We ran PET-MAD-S 1.6 (machine-learned potential) on ordered BaZn<sub>2</sub>Al<sub>0.5</sub>Ga<sub>0.5</sub>Ge (space group Amm2) and found that its G<sub>Hill</sub> is 34.31 GPa, its Young's modulus (Voigt–Reuss–Hill average) is 84.62 GPa, its ν (Hill average) is 0.233, its longitudinal sound speed in the polycrystalline material is 4.072 km s⁻¹, its transverse sound velocity v<sub>t</sub> of the polycrystalline aggregate is 2.401 km s⁻¹ and its Debye temperature from elastic constants is 283.9 K.
We ran HSE06 on rocksaline MgMoN<sub>2</sub> and found that its theoretical energy band gap is 1.2 eV.
We ran PET-MAD-S 1.6 (machine-learned potential) on ordered CdSn<sub>0.5</sub>Ge<sub>0.5</sub>As<sub>2</sub> (space group I-42m) and found that its elastic modulus C<sub>44</sub> is 36.68 GPa, its ν (Hill average) is 0.299, its longitudinal sound speed in the polycrystalline material is 4.090 km s⁻¹, its transverse sound velocity v<sub>t</sub> of the polycrystalline aggregate is 2.191 km s⁻¹ and its Debye temperature from elastic constants is 243.3 K.
We ran r2SCAN+SOC on AuPd<sub>2</sub>Al<sub>4</sub> (space group Cmmm) and found that its theoretical energy band gap is 0.0 eV.
When PdAuAgCu (space group P4mm) is calculated with PET-OMAD-S (machine-learned potential), the bulk elastic modulus is 151 GPa.
When CsNaS (space group P4/nmm) is calculated with PET-OMAD-S+D3(BJ) (machine-learned potential), the volume per atom is 27 Å³ per atom. When it is measured, the volume is 30.43 Å³/atom (diffraction).
When MgSc<sub>2</sub>Zr (space group P4/mmm) is calculated with HSE06, the E<sub>f</sub> is -0.1 eV atom⁻¹.
We ran GW (G₀W₀@r2SCAN) on ordered NaIn<sub>0.5</sub>Ga<sub>0.5</sub>H<sub>2</sub> (space group Amm2) (+1.6% [001] uniaxial strain) and found that its theoretical smallest direct gap is 1.970 eV.
We ran HSE06 on LiAg<sub>2</sub>AlF<sub>6</sub> (space group Fm-3m) and found that its volume per atom is 11 Å³ per atom.
We ran HSE06 on Cd<sub>3</sub>PCl<sub>3</sub> (space group Pm) and found that its theoretical smallest direct gap is 2.049 eV, its m<sub>h</sub>* (harmonic average over directions) is 0.400 m_e, its G<sub>Hill</sub> is 7.60 GPa, its Young's modulus (Voigt–Reuss–Hill average) is 20.27 GPa, its ν (Hill average) is 0.333 and its longitudinal sound speed in the polycrystalline material is 2.918 km s⁻¹.
When Mg2HgZn2S5 (space group R3m) (on the lattice of Mg2HgZn2Se5) is calculated with r2SCAN, the theoretical smallest direct gap is 1.182 eV.
We ran PBEsol on CsLuCdBr<sub>6</sub> (space group P312) (remark: without LO-TO splitting) and found that its highest phonon wavenumber at q = 0 (without LO–TO splitting) is 174 cm-1.
We ran SCAN on Hf2Sb (space group Fmmm) and found that its electronic density of states near the Fermi level (within about 0.4 eV) is 0.606 states/eV per atom.
When VCu<sub>2</sub> (space group Cmcm) (constrained to the VAu<sub>2</sub> lattice) is calculated with PBEsol, the mean nearest-neighbour distance is 2.768 Å and the mean bond length between the Cu site and its 10 nearest neighbours is 2.806 Å.
We ran MACE-MPA-0 (machine-learned potential) on Sc<sub>2</sub>HfO<sub>2</sub> (space group Immm) and found that its E<sub>f</sub> is -2.3 eV atom⁻¹.
When LiAu<sub>2</sub>ZnAl (space group P3m1) is calculated with PBEsol+D3(BJ), the electronic density of states near the Fermi level (within about 0.2 eV) is 0.296 states/eV per atom.
When ordered YAl<sub>0.5</sub>In<sub>0.5</sub>O<sub>3</sub> (space group Cm) (under biaxial strain of -3% in the (100) plane, other dimensions fixed) is calculated with HSE06, the lowest zone-centre optic mode frequency (negative when imaginary) is 91.49 cm-1.
We ran PET-OMat-S (machine-learned potential) on Co<sub>2</sub>AlGe<sub>2</sub> (space group P-3m1) (ε<sub>biax</sub> = -1% in the (0001) plane) and found that its lowest zone-centre optic mode frequency (negative when imaginary) is 144.9 cm-1.
We ran PBEsol on Cs4AuHCl2 (space group P2/m) and found that its E<sub>f</sub> is -1.1 eV atom⁻¹.
When KLuPo<sub>2</sub> (space group P6<sub>3</sub>/mmc) is calculated with r2SCAN, the a-axis length is 4.515 Å, the lattice parameter c is 16.85 Å, the ρ is 7.054 g/cc and the mean nearest-neighbour distance is 3.250 Å.
When Mg2SnGeP4 (space group I-4) is calculated with SOGGA11, the volume per atom is 24 Å³ per atom.
When CaMg<sub>2</sub>NAs (space group P4/mmm) is calculated with PBEsol, the elastic modulus C<sub>44</sub> is 57.50 GPa, the ν (Hill average) is 0.179, the longitudinal sound speed in the polycrystalline material is 6.931 km s⁻¹, the transverse sound velocity v<sub>t</sub> of the polycrystalline aggregate is 4.333 km s⁻¹ and the Debye temperature from elastic constants is 553.5 K.
When Al<sub>4</sub>BNP<sub>4</sub> (space group R3m) is calculated with PET-OMat-S (machine-learned potential), the volume per atom is 17 Å³ per atom.
We ran LDA on orthorhombic MgSiN<sub>2</sub> (ε<sub>biax</sub> = +0.75% in the (100) plane) and found that its volume per atom is 11 Å³ per atom.